compound	space group	case	method	remark	result	experiment
SbSeBr	R3m	-	PET-OMat-S+D3(BJ) (machine-learned potential)	-	average lattice thermal conductivity at room temperature 1.834 W m⁻¹ K⁻¹; in-plane (⊥ c) lattice thermal conductivity at room temperature 2.444 W m⁻¹ K⁻¹; κ_L along the c axis at room temperature 0.615 W m⁻¹ K⁻¹; average lattice thermal conductivity of the isotopically pure crystal at room temperature 1.844 W m⁻¹ K⁻¹	-
Al6 As7 B1	No. 160	-	hybrid DFT (HSE06)	-	calculated minimum vertical band gap 1.032 eV; m_h* (harmonic average over directions) 0.251 m_0	-
scheelite-type zirconium germanate	-	+1.5% biaxial strain in the (001) plane	rigid-ion Morse (force field)	without LO-TO splitting	ω_max(Γ) 870 1/cm	unstrained ZrGeO4 (I41/a): highest zone-centre phonon 802 cm⁻¹ (powder, Raman spectroscopy)
Al7 As3 P2 Sb2	No. 160	+3% biaxial strain in the (10-10) plane, other dimensions held	hybrid DFT (HSE06)	-	calculated energy gap 0.89 eV	-
wurtzite BeO	P63mc	-	GW (G₀W₀@HSE06)	-	calculated minimum vertical band gap 11.04 eV	band gap 10.5 eV
Ge3 Ni1 Pd2 Ti3	No. 38	+1.5% uniaxial strain along [100]	DFT (r2SCAN)	-	DOS near E_F (about ±0.2 eV) 0.510 states/eV per atom; E_strained − E_unstrained 1.525 meV per atom; axial stress under uniaxial loading (tensile positive) 2.168 GPa	-
Ni	Pm-3n	-	PET-OMat-S (machine-learned potential)	without LO-TO splitting	ω_max(Γ) 401 1/cm	-
C4 Hf1 V3	No. 221	-	GFN1-xTB (tight binding)	-	average volume per atom 9.6 Å³/atom	-
Ba3 O9 Sc2 Zr1	No. 164	-	DFT (PBEsol)	without LO-TO splitting	ω_max(Γ) 708 1/cm	-
Ge9 Si1 Sn2	No. 156	-	optB88-vdW	-	formation energy per atom 0.05 eV per atom	-
Cu3 Hf2 Sc1	No. 123	-	DFT (r2SCAN)	-	ρ_0 × λ (∥ c) 11.64 10⁻¹⁶ Ω m²	-
Pt1 S3 Se1 Ti1	No. 156	+1.6% biaxial strain in the (0001) plane	r2SCAN+D3(BJ)	-	perpendicular strain ε_⊥ along the (0001) normal -1.700 %	-
HgB2C8N8	P-3m1	-	r2SCAN+D3(BJ)	-	lattice constant a 7.819 Å; c lattice constant 5.894 Å; volumetric mass density 2.290 g/cm³; average nearest-neighbor distance 1.259 Å; average nearest-neighbor distance for carbon atoms 1.150 Å	a = 7.817, c = 6.017 Å
ScTiFe4	F-43m	-	DFT (PBEsol)	doubtful	magnetic moment 0.89 Bohr magnetons per atom	-
nickel diphosphide	No. 14	-	vdW-DF3-opt2	doubtful: it includes the strain energy of another functional's geometry	E − E_pyrite 129.0 meV per atom	-
Ni1 Pt5 Si3	No. 38	-	DFT (PBEsol)	-	B_0 224 GPa	-
silicon carbide	No. 58	-	DFT (LDA)	-	calculated minimum vertical band gap 1.730 eV	SiC (cubic, F-43m): smallest direct gap 6.0 eV (300 K)
magnesium orthosilicate	No. 164	+2.4% uniaxial strain along [1-100]	DFT (PBEsol)	-	E_strained − E_unstrained 2.287 meV per atom; axial stress under uniaxial loading (tensile positive) 2.804 GPa	-
YCuNiGe2	I-4m2	-	DFT (PBEsol)	-	electrical resistivity at 300 K 12.5 uOhm cm	-
MgPo	F-43m	-	DD-RSH-CAM	-	calculated minimum vertical band gap 2.072 eV	-
P2 Sc1 Zr1	No. 166	-	MACE-MPA-0 (machine-learned potential)	-	formation energy per atom -1.46 eV per atom	-
AlB2N3	I-4m2	-0.5% biaxial strain in the (001) plane	SOGGA	-	average volume per atom 7.2 Å³/atom	-
As1 Cd1 Cl6 Tl1	No. 149	-	DFT (PBEsol)	-	B_0 19 GPa	-
Al2 Ba1 Te4	No. 66	-	DFT (LDA)	-	m_h* (harmonic average over directions) 0.610 m_0	-
In2AlGaSe4	P1	+1.6% biaxial strain in the (001) plane, other dimensions held	DFT (r2SCAN)	-	mean in-plane stress (negative in compression) 0.953 GPa	-
ordered Cs₀.₅Rb₀.₅AuBrF₂	No. 8	-	HSEsol	-	calculated energy gap 2.24 eV	-
Al2 Co2 Ti1	No. 139	at 6 GPa	optB86b-vdW	-	DOS near E_F (about ±0.2 eV) 0.926 states/eV per atom; degree of spin polarisation around E_F -25.37 %; largest atomic spin magnetic moment 1.220 Bohr magnetons	-
ordered Mg₀.₅Cd₀.₅SiAs₂	No. 82	-1.2% uniaxial strain along [110]	DFT (r2SCAN)	-	c lattice constant 10.90 Å; volumetric mass density 4.342 g/cm³; average nearest-neighbor distance 2.423 Å; smallest first-neighbour distance of magnesium 2.597 Å; d_max from Mg to its first coordination shell 2.606 Å; average Poisson strain 0.385 %	-
Bi1 O12 Y6	No. 148	-2.4% uniaxial strain along [0001]	hybrid DFT (HSE06)	-	average volume per atom 13.7 Å³/atom	-
As3 B2 Ga4 Sb3	No. 156	-	DFT (PBEsol)	without LO-TO splitting	ω_max(Γ) 566 1/cm	-
Cd2 K1 Mg2 P3	No. 166	-	DFT (PBEsol)	-	average volume per atom 23.2 Å³/atom	-
Ag4 Br5 Li1	No. 87	-	hybrid DFT (HSE06)	-	calculated energy gap 2.32 eV	-